First-principles data

formula  symmetry  system  expt.  functional  volume [Å³ per atom]
cubic BaZrO3  Pm-3m  -1% (110) biaxial strain  unstrained BaZrO3 (Pm-3m): volume 14.73 Å³/atom (diffraction)  rigid-ion Morse (force field)  14.6
Co3Ni2Si10  R-3m  -3% (11-20) biaxial strain  -  GFN1-xTB (tight binding)  13.7
Ga2AlPAs2  Pm  -  -  GFN1-xTB (tight binding)  22.7
Ni2GeSi  Pmm2  +0.8% uniaxial deformation along [100]  -  PBE  12.6
GeSn3O4  P4/mmm  -  -  rev-vdW-DF2  15.8
YFeCo3C  P6/mmm  -  -  PBE  12.2
Al4Se3S  P3m1  -  -  r2SCAN+D3(BJ)  24.0
HfSnO4  Cmmm  -2.4% uniaxial deformation along [001]  -  PBEsol  12.2